DFT results

Q: What does a learned potential, on a structure that the potential relaxed and DFT didn't give for O3VZn in R3c?
A: The volume of the MLFF-optimized structure without DFT optimization is 9.78 Å³/atom, the MLIP formation energy (MLIP-relaxed structure, no DFT relaxation) is -2.156 eV/atom and the energy relative to competing phases from a machine-learning potential, on a geometry optimized with the potential but not with DFT is 67 meV/atom.

Q: What does a learned potential, on a structure that the potential relaxed and DFT didn't give for Gd3TiO6 in Cmc21?
A: The volume of the MLFF-optimized structure without DFT optimization is 13.79 Å³/atom, the MLIP formation energy (MLIP-relaxed structure, no DFT relaxation) is -3.582 eV/atom and the energy relative to competing phases from a machine-learning potential, on a geometry optimized with the potential but not with DFT is 81 meV/atom.

Task: estimate the a learned potential, on a structure that the potential relaxed and DFT didn't result for AsKLi6S2 in P3m1.
Answer: volume of the MLFF-optimized structure without DFT optimization 17.36 Å³/atom, MLIP formation energy (MLIP-relaxed structure, no DFT relaxation) -1.139 eV/atom and energy relative to competing phases from a machine-learning potential, on a geometry optimized with the potential but not with DFT 93 meV/atom

Task: estimate the a learned potential, on a structure that the potential relaxed and DFT didn't result for Ca4CrN6Si in Cm.
Answer: volume of the MLFF-optimized structure without DFT optimization 14.53 Å³/atom, MLIP formation energy (MLIP-relaxed structure, no DFT relaxation) -1.009 eV/atom and energy relative to competing phases from a machine-learning potential, on a geometry optimized with the potential but not with DFT 101 meV/atom

Task: estimate the a learned potential, on a structure that the potential relaxed and DFT didn't result for LiNiN in P21/c.
Answer: volume of the MLFF-optimized structure without DFT optimization 10.45 Å³/atom, MLIP formation energy (MLIP-relaxed structure, no DFT relaxation) -0.170 eV/atom and energy relative to competing phases from a machine-learning potential, on a geometry optimized with the potential but not with DFT 101 meV/atom

Q: What does a learned potential, on a structure that the potential relaxed and DFT didn't give for AgCu2S4 in P-3m1?
A: The volume of the MLFF-optimized structure without DFT optimization is 18.57 Å³/atom, the MLIP formation energy (MLIP-relaxed structure, no DFT relaxation) is -0.022 eV/atom and the energy relative to competing phases from a machine-learning potential, on a geometry optimized with the potential but not with DFT is 140 meV/atom.

Task: estimate the a learned potential, on a structure that the potential relaxed and DFT didn't result for K3NiOTe in P21.
Answer: volume of the MLFF-optimized structure without DFT optimization 29.74 Å³/atom, MLIP formation energy (MLIP-relaxed structure, no DFT relaxation) -1.122 eV/atom and energy relative to competing phases from a machine-learning potential, on a geometry optimized with the potential but not with DFT 33 meV/atom

Task: estimate the a learned potential, on a structure that the potential relaxed and DFT didn't result for Li8O9Sb2 in P-1.
Answer: volume of the MLFF-optimized structure without DFT optimization 9.45 Å³/atom, MLIP formation energy (MLIP-relaxed structure, no DFT relaxation) -2.132 eV/atom and energy relative to competing phases from a machine-learning potential, on a geometry optimized with the potential but not with DFT 2 meV/atom

Q: What does a learned potential, on a structure that the potential relaxed and DFT didn't give for IO3 (diiodine hexaoxide) in R3?
A: The volume of the MLFF-optimized structure without DFT optimization is 14.32 Å³/atom, the MLIP formation energy (MLIP-relaxed structure, no DFT relaxation) is 0.040 eV/atom and the energy relative to competing phases from a machine-learning potential, on a geometry optimized with the potential but not with DFT is 268 meV/atom.

Q: What does a learned potential, on a structure that the potential relaxed and DFT didn't give for Cs2TeO3 (cesium tellurite) in Cmc21?
A: The volume of the MLFF-optimized structure without DFT optimization is 25.80 Å³/atom, the MLIP formation energy (MLIP-relaxed structure, no DFT relaxation) is -1.626 eV/atom and the energy relative to competing phases from a machine-learning potential, on a geometry optimized with the potential but not with DFT is 60 meV/atom.

Task: estimate the a learned potential, on a structure that the potential relaxed and DFT didn't result for GeMn2Sc in Fm-3m.
Answer: volume of the MLFF-optimized structure without DFT optimization 14.15 Å³/atom, MLIP formation energy (MLIP-relaxed structure, no DFT relaxation) -0.126 eV/atom and energy relative to competing phases from a machine-learning potential, on a geometry optimized with the potential but not with DFT 340 meV/atom

Task: estimate the a learned potential, on a structure that the potential relaxed and DFT didn't result for MgO (magnesium oxide) in Fm-3m.
Answer: volume of the MLFF-optimized structure without DFT optimization 9.16 Å³/atom, MLIP formation energy (MLIP-relaxed structure, no DFT relaxation) -3.124 eV/atom and energy relative to competing phases from a machine-learning potential, on a geometry optimized with the potential but not with DFT -1609 meV/atom
When it is measured, the volume is 9.34 Å³/atom (diffraction) and the formation enthalpy is -601.7 kJ/mol (298 K, coarse-crystalline).

Task: estimate the a learned potential, on a structure that the potential relaxed and DFT didn't result for AsCuFe4S3 in P4mm.
Answer: volume of the MLFF-optimized structure without DFT optimization 16.40 Å³/atom, MLIP formation energy (MLIP-relaxed structure, no DFT relaxation) -0.261 eV/atom and energy relative to competing phases from a machine-learning potential, on a geometry optimized with the potential but not with DFT 114 meV/atom

Task: estimate the a learned potential, on a structure that the potential relaxed and DFT didn't result for AuCuGeLi in F-43m.
Answer: volume of the MLFF-optimized structure without DFT optimization 14.03 Å³/atom, MLIP formation energy (MLIP-relaxed structure, no DFT relaxation) -0.216 eV/atom and energy relative to competing phases from a machine-learning potential, on a geometry optimized with the potential but not with DFT 48 meV/atom

Task: estimate the a learned potential, on a structure that the potential relaxed and DFT didn't result for AgBa2O3 in Cmcm.
Answer: volume of the MLFF-optimized structure without DFT optimization 21.50 Å³/atom, MLIP formation energy (MLIP-relaxed structure, no DFT relaxation) -1.863 eV/atom and energy relative to competing phases from a machine-learning potential, on a geometry optimized with the potential but not with DFT 208 meV/atom

Task: estimate the a learned potential, on a structure that the potential relaxed and DFT didn't result for FeO3V in Pna21.
Answer: volume of the MLFF-optimized structure without DFT optimization 10.52 Å³/atom, MLIP formation energy (MLIP-relaxed structure, no DFT relaxation) -2.078 eV/atom and energy relative to competing phases from a machine-learning potential, on a geometry optimized with the potential but not with DFT 83 meV/atom